DFT results

Formula	Symmetry	Functional	Energy of formation [eV/atom]	experimental value
LiIrB	Fddd	GGA-PBE	-0.52	-
cadmium(II) iodide	No. 166	r2SCAN+rVV10	-0.71	CdI2 (phase not stated): formation enthalpy = -203 kJ/mol (298 K)
MgF2	P-31m	r²SCAN	-3.79	MgF2 (sellaite, P42/mnm): formation enthalpy = -1124.2 kJ/mol (298.15 K)
BaGaF$_{5}$	No. 19	r²SCAN	-3.53	-
fluorite-type LaH2	Fm-3m	GGA-PBE	-0.63	formation enthalpy = -207.5 kJ/mol
MoBS3	P-3m1	r2SCAN+rVV10	-0.77	-
Pa$_{2}$NiIn$_{4}$Bi$_{2}$	No. 139	r²SCAN	-0.23	-
RbLi3ZnO3	Cmme	r²SCAN	-1.76	-
EuAlGeH	P3m1	r²SCAN	-0.64	-
CrB-type yttrium monosilicide	No. 63	GGA-PBEsol	-0.93	formation enthalpy = -0.698 eV/atom (298 K)
SmPdAu3	Cm	r²SCAN	-0.64	-
anti-CdI2-type tantalum hemicarbide	-	r2SCAN+rVV10	-0.71	formation enthalpy = -203 kJ/mol (298 K)
rock-salt neptunium bismuthide	-	r²SCAN	-0.70	-
YCu$_{2}$P$_{2}$	No. 164	r²SCAN	-0.84	-
SiB$_{6}$S$_{4}$	No. 164	r²SCAN	-0.33	-
BaRh$_{2}$	No. 212	r²SCAN	-0.20	-